DFT results

r2SCAN meta-GGA gives TaNbCN (P3m1) a density ρ of 11.01 g/cc, an average nearest-neighbor distance of 2.241 Å, a lattice parameter a of 3.019 Å, a unit-cell edge length c of 17.19 Å and a mean distance d$_{avg}$ of the 6 nearest atoms from the Nb site of 2.261 Å. r2SCAN meta-GGA predicts that BaCaZr$_{2}$O$_{6}$ (Fm$\bar{3}$m) has a density ρ of 5.255 g/cc, an average nearest-neighbor distance of 2.253 Å, a lattice parameter a of 8.321 Å and a mean distance d$_{avg}$ of the 6 nearest atoms from the Zr site of 2.080 Å. GGA-PBE predicts that Ba$_{2}$SbTaO$_{6}$ (P4/mmm) has a density ρ of 7.224 g/cc, an average nearest-neighbor distance of 2.245 Å, a lattice parameter a of 4.235 Å, a unit-cell edge length c of 8.628 Å and a mean distance d$_{avg}$ of the 6 nearest atoms from the Sb site of 2.198 Å. GGA-PBE predicts that perovskite potassium tantalum oxide has a density ρ of 6.808 g/cc, an average nearest-neighbor distance of 2.181 Å, a lattice parameter a of 4.029 Å and a mean distance d$_{avg}$ of the 6 nearest atoms from the Ta site of 2.014 Å. When it is measured, the density is 6.97 g/cm³ (perovskite) and a = 3.989 Å (cubic perovskite). PBE+D3(BJ) gives Tl$_{2}$Ga$_{2}$Se$_{3}$Te (P3m1) a density ρ of 6.621 g/cc, an average nearest-neighbor distance of 2.641 Å, a lattice parameter a of 4.040 Å, a unit-cell edge length c of 16.19 Å and a mean distance d$_{avg}$ of the 4 nearest atoms from the Tl site of 2.704 Å. GGA-PBEsol gives AlInN2 (P2/m) (P2/m order with 67% unlike pairs) a density ρ of 6.581 g/cc, an average nearest-neighbor distance of 2.142 Å, a lattice parameter a of 5.409 Å, a unit-cell edge length b of 3.110 Å, a unit-cell edge length c of 7.641 Å and a conventional-cell β of 90.21 °. GGA-PBE predicts that Pb2ZrNbO6 (P4/mmm) has a density ρ of 8.145 g/cc, an average nearest-neighbor distance of 2.223 Å, a lattice parameter a of 4.136 Å, a unit-cell edge length c of 8.278 Å and a mean distance d$_{avg}$ of the 12 nearest atoms from the Pb site of 2.925 Å. GGA-PBE gives rock-salt ScS (Fm-3m) a density ρ of 3.595 g/cc, an average nearest-neighbor distance of 2.610 Å, a lattice parameter a of 5.221 Å and a mean distance d$_{avg}$ of the 6 nearest atoms from the Sc site of 2.610 Å. Experimentally, it has a density of 3.66 g/cm³ (NaCl type, 298 K) and a = 5.199 Å (NaCl type, 298 K). GGA-PBEsol predicts that NaSb (P4/mmm) has a density ρ of 4.767 g/cc, an average nearest-neighbor distance of 3.249 Å, a lattice parameter a of 3.249 Å, a unit-cell edge length c of 4.776 Å and a mean distance d$_{avg}$ of the 12 nearest atoms from the Sb site of 3.292 Å. In the lab, NaSb (monoclinic, P21/c) shows a density of 4.03 g/cm³ (calculated from crystal structure). GGA-PBEsol predicts that Pb$_{3}$SeTe$_{2}$ (C2/c) has a density ρ of 8.334 g/cc, an average nearest-neighbor distance of 3.115 Å, a lattice parameter a of 7.746 Å, a unit-cell edge length b of 13.45 Å, a unit-cell edge length c of 7.757 Å and a conventional-cell β of 109.5 °. GGA-PBEsol predicts that iron chromium sulfide (Fd$\bar{3}$m) (+2.4% uniaxial strain along [110]) has a density ρ of 4.162 g/cc, an average nearest-neighbor distance of 2.263 Å, a minimum first-shell distance around Fe of 2.220 Å, a longest Fe bond length in the first coordination shell of 2.234 Å and a mean lateral strain ε$_{lat}$ of -0.747 %. As measured, unstrained FeCr2S4 (daubreelite, spinel, Fd-3m) has a density of 3.81 g/cm³. GGA-PBEsol predicts that scandium(III) oxide (P$\bar{3}$m1) has a density ρ of 4.238 g/cc, an average nearest-neighbor distance of 2.092 Å, a lattice parameter a of 3.355 Å, a unit-cell edge length c of 5.544 Å and a d$_{min}$(Sc–any atom) of 2.020 Å. Experiment gives Sc2O3 (cubic, Ia-3) a density of 3.86 g/cm³ (293 K). rev-vdW-DF2 gives Zr$_{4}$S$_{3}$Se$_{5}$ (P3m1) a density ρ of 4.914 g/cc, an average nearest-neighbor distance of 2.630 Å, a lattice parameter a of 3.723 Å, a unit-cell edge length c of 24.09 Å and a mean distance d$_{avg}$ of the 6 nearest atoms from the Zr site of 2.648 Å. PBE+D3(BJ) gives 2H-WSSe a density ρ of 8.808 g/cc, an average nearest-neighbor distance of 2.452 Å, a lattice parameter a of 3.214 Å, a unit-cell edge length c of 12.43 Å and a mean distance d$_{avg}$ of the 6 nearest atoms from the W site of 2.471 Å. GGA-PBEsol gives SrPbSn$_{2}$Se$_{6}$ (P4/mmm) a density ρ of 5.845 g/cc, an average nearest-neighbor distance of 2.820 Å, a lattice parameter a of 5.187 Å, a unit-cell edge length c of 10.62 Å and a mean distance d$_{avg}$ of the 20 nearest atoms from the Sr site of 4.179 Å. rVV10 predicts that SnMgTiTe$_{4}$ (R3m) has a density ρ of 5.455 g/cc, an average nearest-neighbor distance of 2.877 Å, a lattice parameter a of 4.176 Å, a unit-cell edge length c of 42.41 Å and a mean distance d$_{avg}$ of the 3 nearest atoms from the Mg site of 2.747 Å. GGA-PBEsol predicts that Ca2TiSnO6 (P4/mmm) has a density ρ of 4.666 g/cc, an average nearest-neighbor distance of 2.091 Å, a lattice parameter a of 3.942 Å, a unit-cell edge length c of 7.847 Å and a mean distance d$_{avg}$ of the 12 nearest atoms from the Ca site of 2.784 Å. GGA-PBE gives SrHgOTe (Cmcm) a density ρ of 6.105 g/cc, an average nearest-neighbor distance of 2.543 Å, a lattice parameter a of 4.145 Å, a unit-cell edge length b of 19.14 Å, a unit-cell edge length c of 5.923 Å and a mean distance d$_{avg}$ of the 2 nearest atoms from the Hg site of 2.366 Å. DFT-LDA predicts that Cd2SSe (P3m1) has a density ρ of 5.435 g/cc, an average nearest-neighbor distance of 2.537 Å, a lattice parameter a of 4.170 Å, a unit-cell edge length c of 13.63 Å and a mean distance d$_{avg}$ of the 4 nearest atoms from the Cd site of 2.555 Å. GGA-PBEsol gives Hf$_{3}$Nb$_{2}$Al$_{3}$ (P6$_{3}$/mcm) a density ρ of 9.062 g/cc, an average nearest-neighbor distance of 2.756 Å, a lattice parameter a of 8.020 Å, a unit-cell edge length c of 5.278 Å and a mean distance d$_{avg}$ of the 15 nearest atoms from the Hf site of 3.177 Å. GGA-PBE predicts that AuYTe$_{2}$ (R3m) has a density ρ of 6.038 g/cc, an average nearest-neighbor distance of 2.852 Å, a lattice parameter a of 4.605 Å and a mean distance d$_{avg}$ of the 4 nearest atoms from the Y site of 2.979 Å. GGA-PBEsol gives CoCu2Al3 (P4/mmm) a density ρ of 5.987 g/cc, an average nearest-neighbor distance of 2.503 Å, a lattice parameter a of 2.894 Å, a unit-cell edge length c of 8.843 Å and a mean distance d$_{avg}$ of the 8 nearest atoms from the Co site of 2.450 Å. GGA-PBEsol predicts that Zn$_{2}$SeTe (R3m) has a density ρ of 5.568 g/cc, an average nearest-neighbor distance of 2.490 Å, a lattice parameter a of 4.144 Å, a unit-cell edge length c of 20.29 Å and a d$_{min}$(Zn–any atom) of 2.437 Å. DFT-LDA predicts that TaNbC$_{2}$ (Fd$\bar{3}$m) has a density ρ of 11.40 g/cc, an average nearest-neighbor distance of 2.210 Å and a lattice parameter a of 8.855 Å.